First-principles data

Calculations on tetragonal BaFe2C2 (I4/mmm, tetragonal) (+3% biaxial strain in the (001) plane) with revTPSS yield an electronic density of states near the Fermi level (within about 0.2 eV) of 0.503 states/eV per atom.
With GGA-PBEsol, we obtain for hexagonal LaPdSi (P-6m2, hexagonal) (+2.4% uniaxial strain along [1-100], other dimensions held) a lowest optical phonon frequency at Γ (imaginary shown as negative) of 96.64 cm-1.
With HSE, we obtain for MgZnSn (P63/mmc) (remark: doubtful) an electronic density of states near the Fermi level (within about 0.2 eV) of 0.381 states/eV per atom.
With r²SCAN, we obtain for orthorhombic HfZr2Co3Zn3In3 (Imm2, orthorhombic) (remark: without LO-TO splitting) a maximum zone-center phonon frequency (no LO-TO splitting) of 232 cm-1.
With GGA-PBEsol, we obtain for chalcopyrite AgInSe2 (I-42d) (remark: doubtful) a κl,avg (300 K) of 1.392 W/mK and a lattice thermal conductivity κL along c at 300 K of 1.316 W/mK. In the lab, it shows a thermal conductivity of 0.99 W/(m K) (polycrystal, 300 K) and a thermal conductivity of 3 W/(m K) (chalcopyrite, 300 K).
Calculations on hexagonal TaSnSe2 (P-6m2, hexagonal) (-2.25% uniaxial strain along [1-100]) with r²SCAN+SOC yield an electronic density of states near the Fermi level (within about 0.2 eV) of 0.377 states/eV per atom and a Fermi-surface average of vF of 5.396 10⁵ m/s.
With HSE, we obtain for Rb2GeF2Cl4 (C2/m) a lowest optical phonon frequency at Γ (imaginary shown as negative) of -29.70 cm-1.
Calculations on tetragonal LaY2Au2Zn (I4mm, tetragonal) with MACE-MPA-0 (machine-learned potential) yield a volume per atom of 24.6 Å^3/atom.
Calculations on tetragonal TaSbO5 (P4/n, tetragonal) with r²SCAN+D3(BJ) yield an εs of 19.4.
Calculations on tetragonal LaSbAs2O8 (I-4, tetragonal) with MACE-MPA-0+D3(BJ) (machine-learned potential) yield a volume per atom of 12.9 Å^3/atom.
Calculations on tetragonal NbMoPd (P4/nmm, tetragonal) with r²SCAN yield an a-axis length of 3.240 Å, a lattice parameter c of 9.254 Å, a theoretical density of 10.10 g/cm^3, an average nearest-neighbor distance of 2.703 Å, a shortest Pd–neighbor distance in the first coordination shell of 2.686 Å and a longest Pd–X distance (X = first-shell neighbor) of 3.240 Å.
With LDA, we obtain for trigonal Ti2Mo2S5Te3 (P3m1, trigonal) (+0.75% uniaxial strain along [1-100]) an electronic density of states near the Fermi level (within about 0.4 eV) of 0.483 states/eV per atom.
Calculations on orthorhombic W2Ni (Cmmm, orthorhombic) with HSE yield a computed bandgap of 0.00 eV.
With r²SCAN, we obtain for orthorhombic MgZn3S3Se (Amm2, orthorhombic) (-2% biaxial strain in the (001) plane) an εs of 8.1.
With rev-vdW-DF2, we obtain for AlB2-type YB2 an electronic density of states near the Fermi level (within about 0.4 eV) of 0.345 states/eV per atom.
Calculations on hexagonal ZnSe with SevenNet-0 (machine-learned potential) yield a volume per atom of 23.7 Å^3/atom. When it is measured, the volume is 22.39 Å³/atom (diffraction).
Calculations on GaAlIn2N4 (Pc) with r²SCAN+D3(BJ)-ATM yield an ε∞ (isotropic average) of 5.895 and a polarization-averaged long-wavelength refractive index of 2.428.
With vdW-DF3-opt1, we obtain for tetragonal LiNiP (P4/nmm, tetragonal) (on the lattice of RhNiP) an electronic density of states near the Fermi level (within about 0.2 eV) of 0.670 states/eV per atom.
With PET-OMAD-S (machine-learned potential), we obtain for Mg3Y2Hf (P4/mmm) a bulk modulus of 49 GPa.
With r²SCAN+SOC, we obtain for Cu2HgSnS3Te (Cm) an electronic density of states near the Fermi level (within about 0.4 eV) of 0.123 states/eV per atom.
Calculations on tetragonal RuCd2 (P4/mmm, tetragonal) with HSE yield a computed bandgap of 0.00 eV.
Calculations on rhombohedral CaLa2Ru (R-3m, rhombohedral) with optB88-vdW (remark: doubtful: it includes the strain energy of another functional's geometry) yield a formation energy of -0.16 eV atom⁻¹.
With PET-MAD-S 1.6 (machine-learned potential), we obtain for cubic Cs3KAu4 (Pm-3m, cubic) a volume per atom of 44.1 Å^3/atom.
With GGA-PBEsol, we obtain for trigonal InB3P3Sb (P3m1, trigonal) a ΘD (elastic) of 475.0 K.
With r²SCAN+D3(BJ), we obtain for 1T-HfS2 (+1.5% biaxial strain in the (0001) plane) a computed bandgap of 1.43 eV. Experiment gives unstrained HfS2 (P-3m1) a band gap of 2.0 eV (indirect).
With GGA-PBEsol, we obtain for orthorhombic NbW2Mo9 (Immm, orthorhombic) (-0.75% biaxial strain in the (010) plane) a volume per atom of 15.4 Å^3/atom.
Calculations on Ca3PI3 (Pmm2) with TASK yield an effective mass of electrons of 0.78 m₀.
Calculations on tetragonal Sr2CaRuS6 (I4/m, tetragonal) with HSE yield a computed lowest direct band-gap energy E_dir of 1.728 eV and a reciprocal of the direction-averaged inverse hole effective mass of 1.225 m₀.
With SevenNet-0 (machine-learned potential), we obtain for tetragonal BaAuNiAs2 (I-4m2, tetragonal) (remark: doubtful: it relaxed to a cell whose proportions differ from the given one's by over 8%) a lowest optical phonon frequency at Γ (imaginary shown as negative) of -48.40 cm-1.
With SevenNet-l3i5+D3(BJ) (machine-learned potential), we obtain for monoclinic Cs2Rb2AuI2Cl (P2/m, monoclinic) a formation energy of -1.44 eV atom⁻¹.
With HSE, we obtain for scheelite-type ZrGeO4 a lowest optical phonon frequency at Γ (imaginary shown as negative) of 170.8 cm-1.
Calculations on cubic HfPd3 (Pm-3m, cubic) with GGA-PBEsol yield an electronic density of states near the Fermi level (within about 0.2 eV) of 0.235 states/eV per atom, a Fermi-surface average of vF of 3.099 10⁵ m/s, a Drude plasma energy ħω_p averaged over directions of 2.498 eV and a bulk resistivity × MFP, directional mean of 53.37 10⁻¹⁶ Ω m².